Simulation summary

According to optB88-vdW, CsOH [Cmc21] has a volume per atom of 18.4 Å3/atom. At the PET-OMATPES (a learned potential that was trained on r2SCAN), at its own relaxed structure and not DFT's level, C15 LaRh2 [Fd-3m] shows a volume per atom of 18.7 Å3/atom. As measured, LaRh2 (Fd-3m) has a volume of 18.63 Å³/atom (diffraction). According to r2SCAN meta-GGA, orthorhombic lanthanum scandate [Pnma] has a volume per atom of 13.4 Å3/atom. Experiment gives it a volume of 13.31 Å³/atom (diffraction). At the DFT (PBE) level, Zn2SiO4 [R-3] shows a volume per atom of 12.9 Å3/atom. Measurements on Zn2SiO4 (R-3) find a volume of 12.42 Å³/atom (diffraction). According to BLYP, C15 HfCo2 [Fd-3m] has a volume per atom of 14.1 Å3/atom. Experiment gives HfCo2 (Fd-3m) a volume of 13.68 Å³/atom (diffraction). At the DFT (PBEsol) level, CsCl-type TiRu shows a volume per atom of 14.1 Å3/atom. In the lab, it shows a volume of 14.42 Å³/atom (diffraction). At the LAK level, orthorhombic cesium triborate [P212121] shows a volume per atom of 13.6 Å3/atom. In the lab, it shows a volume of 13.49 Å³/atom (diffraction). According to revPBE+D3, rhombohedral rubidium terbium selenide (RbTbSe2) [R-3m] has a volume per atom of 30.0 Å3/atom. As measured, it has a volume of 30.37 Å³/atom (153 K, diffraction).